When a (010)-oriented surface of monoclinic Cs12SrHg11Sb12Se36 (Cm) is calculated with DFT (r2SCAN), the surface energy per unit area is 0.20 J/m2.

We ran r²SCAN+rVV10 on tetragonal FeTe (I-4m2) and found that its atomic volume is 27.6 Å³ per atom. Experimentally, FeTe (P63/mmc) has a volume of 17.67 Å³/atom (diffraction).

When monoclinic Gd(SH)S (P21/m) is calculated with r²SCAN+rVV10, the ρ_calc is 4.76 g/cm3, the formation energy with respect to competing phases is 6 meV atom⁻¹ and the cohesive energy of the solid is 4.75 eV atom⁻¹.

When Al2CS (R-3m) is calculated with hybrid DFT (HSE06), the calculated minimum direct band gap is 4.03 eV.

When the (010) surface of Ca2SiSe4 (Pnma) is calculated with DFT (r2SCAN), the surface energy per unit area is 0.57 J/m2.

We ran DFT (r2SCAN) on ZrRuSb (F-43m) and found that its formation energy of the most stable exchange antisite pair is 1.00 eV.

We ran r²SCAN, for its lowest face on B2 RhZn and found that its surface energy is 1.89 J/m2 and its work function is 4.84 eV.

When tetragonal AgZn2InPo4 (I-4) (non-spin-polarized) is calculated with hybrid DFT (HSE06), the formation energy from the elements is -0.32 eV atom⁻¹.

When a (111)-oriented surface of monoclinic CuNb3O8 (C2/m) is calculated with HSE06, as a correction to r²SCAN+rVV10 (remark: a learned potential puts a cut that couldn't be used 0.19 J/m² lower), the ionization potential from the HSE06 hybrid functional is 6.81 eV and the EA (HSE06, most stable surface) is 5.05 eV.

When B at an interstitial site (B_i) in rhombohedral HfTi2C2 (R-3m) is calculated with DFT (r2SCAN), the binding energy of a single interstitial B atom is 1.29 eV, the ΔV on adding one B atom is 1.4 Å³ and the change in the cell's net magnetic moment due to a single boron interstitial is 2.25 μB.

When a (100)-oriented surface of monoclinic Ba6Sc2Al4O15 (P2/c) is calculated with DFT (r2SCAN) (remark: with the H2O split), the E_ads(H2O) is -1.60 eV.

We ran DFT (r2SCAN) on a (20-21)-oriented surface of hexagonal ThCo3Si2 (P6/mmm) and found that its work function φ is 3.90 eV.

We ran DFT (r2SCAN) on orthorhombic GdNiO3 and found that its elongation of the Wulff shape is 1.05, its Wulff shape flatness is 1.003, its percentage of total facet area from the dominant form in the equilibrium morphology is 62 %, its mean specific surface energy of the Wulff polyhedron is 1.44 J/m2, its nanoparticle formation energy (size 5 nm) is -2.337 eV atom⁻¹ and its sphericity of the equilibrium crystal shape is 0.93.

We ran DFT (r2SCAN) on orthorhombic Ba3Cd9In2 (Immm) and found that its elongation of the Wulff shape is 1.05, its Wulff shape flatness is 1.029, its percentage of total facet area from the dominant form in the equilibrium morphology is 35 %, its mean specific surface energy of the Wulff polyhedron is 0.58 J/m2, its nanoparticle formation energy (size 5 nm) is -0.207 eV atom⁻¹ and its sphericity of the equilibrium crystal shape is 0.96.

When H at an interstitial site (H_i) in InAs is calculated with the study of a defect (r²SCAN+rVV10, against HSE06's band edges), the energy of formation of the defect with the Fermi energy at the gap centre, in the growth limit that favours it is 1.42 eV.

When a (010)-oriented surface of monoclinic Na3SnSb3 (P21/c) is calculated with DFT (r2SCAN) (remark: on (010), O next to Na, H to Sb), the kinetic barrier to dissociation of surface-bound H2O with the r2SCAN meta-GGA is 0.82 eV, the H2O dissociation TS energy (r2SCAN) is -0.027 eV and the DFT-r2SCAN energy of side-by-side H2O dissociation products is -0.03 eV.

When triclinic Mn3(SeO3)4 (P-1) is calculated with r²SCAN+U+rVV10 (remark: the magnetic order is undecided), the largest atomic magnetic moment is 4.17 μB, the magnetization is 0.57 T and the E(lowest non-FM order) − E(FM) is 0.0 meV per magnetic atom.

We ran RPBE on a (101)-oriented surface of tetragonal NiZn (remark: on (101), next to Ni and Zn) and found that its RPBE activation energy for N2 dissociation from the gas phase is 3.72 eV, its dissociative chemisorption energy of N2 with fragments on neighbouring sites at the RPBE level is 3.06 eV and its ETS for N2 dissociation in RPBE is 3.725 eV.

When triclinic PtIn8(PF6)7F6 (P1) is calculated with DFT (r2SCAN) (remark: the magnetic order is undecided), the magnetic moment is 0.02 μ_B/atom.

We ran DFT (r2SCAN) on orthorhombic TaPd6Cu5 (Pmmm) and found that its ρ_calc is 11.53 g/cm3, its formation energy with respect to competing phases is 0 meV atom⁻¹, its cohesive energy of the solid is 4.58 eV atom⁻¹ and its total DOS at the Fermi energy is 0.30 per eV per atom.

When orthorhombic Sc15IrMo8O48 (Fmm2) is calculated with DFT (r2SCAN), the compression modulus is 198 GPa.

We ran DFT (r2SCAN) on BaMg2P2 (P-3m1) and found that its atomic volume is 25.1 Å³ per atom.

We ran DFT (r2SCAN) on Fe4Co8Ga3Ge (R-3m) and found that its magnetic moment is 1.33 μ_B/atom.

When a neutral Ga vacancy in Ho2IrGa3 (Cm) is calculated with DFT (r2SCAN) (remark: 4f moments left out), the change in total cell magnetization due to one vacancy is 0.00 μB.

We ran DFT (r2SCAN) on a (001)-oriented surface of tetragonal VNi (I41/amd) and found that its surface energy per unit area is 2.39 J/m2.

We ran the study of adsorption in BEEF-vdW (on RPBE's structures) on a (110)-oriented surface of tetragonal Zr3Te (I-4) and found that its BEEF-vdW ensemble uncertainty in the H adsorption energy is 0.06 eV.

We ran RPA, on RPBE's structures on the (001) surface of La2CuAl (P21/m) and found that its ΔE_ads of CO at the RPA level is -1.62 eV.

When In6ReO12 (R-3) is calculated with hybrid DFT (HSE06), the calculated minimum direct band gap is 1.31 eV.

When K5La4Si4O16F (I-4) is calculated with r²SCAN+U ΔSCF, scaled to measurement, the estimated position of the lowest-energy 4f–5d absorption of trivalent cerium is 3.99 eV.

We ran DFT (r2SCAN) on In4As3P (Pmm2) and found that its shear modulus is 30 GPa and its Young's modulus is 78 GPa.

We ran the spin-polarised Bethe-Salpeter equation (on G0W0's levels from HSE06) on orthorhombic MgVO3 (Cmcm) and found that its Edd (lowest exciton, BSE) is 1.33 eV.

When a (001)-oriented surface of tetragonal MgHf4N5 (I4/m) (slab: large) is calculated with RPBE, the F adsorption energy (RPBE) is -2.38 eV.